Calculated properties

In experiments on Pd2SrAs2 (I4/mmm), the superconducting temperature is 0.92 K (ThCr2Si2 type, collapsed tetragonal). At the isotropic Eliashberg theory in PBEsol level, Pd2SrAs2 (space group I4/mmm, tetragonal) shows an isotropic Eliashberg Tc of 1.6 K.

At the r²SCAN level, TaTiB4 (space group Immm, orthorhombic) shows a cell volume per atom of 9 A^3/atom.

According to HSE, CaSi(BO3)2 (space group R-3) has a high-frequency dielectric constant of 2.89, a wavenumber of the lowest optical phonon at the Γ point of 193 cm-1 and a maximum phonon frequency ω_max at Γ (with NAC) of 1459 cm-1.

In experiments on Au3Ca5 (I4/mcm), the volume is 27.83 Å³/atom (diffraction). At the r²SCAN level, Au3Ca5 (space group I4/mcm, tetragonal) shows a cell volume per atom of 28 A^3/atom.

According to r²SCAN, WLiKO4 (space group Cc, monoclinic) has an enthalpy of formation of -2.4 eV per atom.

According to isotropic Eliashberg theory in PBEsol, La2RhN3 (space group Immm) has an isotropic Eliashberg Tc of 0.0 K.

According to r²SCAN, Pb12RuLa4 (space group Im-3m, cubic) (NM calculation) has a cell volume per atom of 29 A^3/atom.

According to r2SCAN+rVV10, ZnLiNaBr4 (space group I-4, tetragonal) has a calculated direct band gap of 4.34 eV.